Computed values

| compound | symmetry | system | functional | volume per atom [Å³ per atom] | experiment |
|---|---|---|---|---|---|
| K₂SeBr₆ | Fm3̄m, #225 | - | MACE-MPA-0+D3(BJ) (machine-learned potential) | 32 | volume 30.91 Å³/atom (diffraction) |
| tetrataenite (FeNi) | - | -0.5% biaxial strain in the (001) plane | DFT-PBE | 11 | unstrained FeNi (P4/mmm): volume 11.49 Å³/atom (diffraction) |
| GeSi3 | Pm | - | GFN1-xTB (tight binding) | 23 | - |
| Nb₂TaHfN₄ | C2/m, #12 | - | PET-OMat-S (machine-learned potential) | 11 | - |
| Be2LiZnAl2 | Pm | - | PET-OMat-S (machine-learned potential) | 14 | - |
| paraguanajuatite (Bi₂Se₃) | - | - | PET-OMat-S+D3(BJ) (machine-learned potential) | 28 | volume 28.38 Å³/atom (diffraction) |
| SnHfPb₂O₆ | P4/mmm, #123 | - | DFT-PBE | 14 | - |
| Mn₂SrAs₂ | P3̄m1, #164 | +0.8% biaxial strain in the (0001) plane | SevenNet-l3i5 (machine-learned potential) | 21 | - |
| Sn5Ge | Cm | +3.6% biaxial strain in the (010) plane | DFT-PBE | 36 | - |
| Ni₄Pt | R3̄m, #166 | +1% biaxial strain in the (0001) plane | PET-OMat-S (machine-learned potential) | 12 | - |
| TiZr₂HfSi₄ | Pmm2, #25 | at 6 GPa | MACE-MPA-0 (machine-learned potential) | 16 | - |
| C14 ZrMn2 | P63/mmc | +1.5% uniaxial strain along [11-20] | DFT-PBEsol | 14 | - |
| cubic double perovskite TaBiBa₂O₆ | - | - | SevenNet-0+D3(BJ) (machine-learned potential) | 16 | - |
| Bi₂Al₂Li₃ | C2/m, #12 | +2% biaxial strain in the (010) plane | DFT-PBEsol | 24 | - |
| Al₂RhLi | Fm3̄m, #225 | - | DFT-PBEsol | 13 | volume 13.35 Å³/atom (diffraction) |
| In₉ScLa₂ | P3̄m1, #164 | +1% biaxial strain in the (0001) plane | DFT-PBEsol | 25 | - |